DFT results

- Sr$_{2}$AlTaO$_{6}$ (P4/mmm, no. 123), (110) biaxial strain, ε = -0.75%: r²SCAN strain perpendicular to the (110) plane 0.456 %
- 1T-SnSe$_{2}$: B3LYP calculated smallest direct gap 1.860 eV [lab value: smallest direct gap 1.62 eV (CdI2 type (C6), direct transition, optical absorption)]
- NaFeSn$_{2}$O$_{6}$ (C2/c, no. 15), ferromagnetic: GGA-PBEsol maximum spin magnetic moment on a single atom 3.978 Bohr magnetons
- KLaHfRuO$_{6}$ (F$\bar{4}$3m, no. 216): MACE-MPA-0 (machine-learned potential) E$_{form}$ -2.59 eV per atom
- In$_{4}$AlPAs$_{4}$ (Cm, no. 8), under biaxial strain of -3% in the (010) plane, other dimensions fixed: mBJ calculated VBM–CBM gap 1.37 eV
- Ta3VS10 (P-4): GGA-PBE (remark: doubtful: it relaxed to a cell whose proportions differ from the given one's by over 8%) electron effective mass 1.04 m_0
- Tl$_{2}$SnF$_{6}$ (P$\bar{3}$m1, no. 164), at the lattice parameters of Cs$_{2}$SnF$_{6}$: HSE06@PBE calculated smallest direct gap 6.116 eV
- K$_{3}$ClBr$_{2}$ (P$\bar{6}$m2, no. 187): PET-OMat-S (machine-learned potential) mean atomic volume 36.1 Å³ per atom
- SnHf$_{5}$N$_{8}$ (R$\bar{3}$m, no. 166), (0001) biaxial strain, ε = -3%: GGA-PBE hole conductivity effective mass (directional harmonic mean) 0.636 m_0, average of the two in-plane principal stresses (tension taken as positive) -12.62 GPa
- NaLiH$_{2}$ (P4/mmm, no. 123): PET-OMAD-S+D3(BJ) (machine-learned potential) incompressibility 30 GPa
- NaAuZnO$_{2}$ (I4mm, no. 107), pressure: 7.5 GPa: RPBE electronic DOS in a window of about ±0.2 eV centered on the Fermi energy 0.142 states/eV per atom
- hcp Co, pressure: 10 GPa: DFT-LDA electronic DOS in a window of about ±0.2 eV centered on the Fermi energy 0.915 states/eV per atom, spin polarization near the Fermi level -43.98 %, maximum spin magnetic moment on a single atom 1.550 Bohr magnetons [lab value: Co (P63/mmc) at ambient pressure: ordered moment 1.71 μB (powder, for Co)]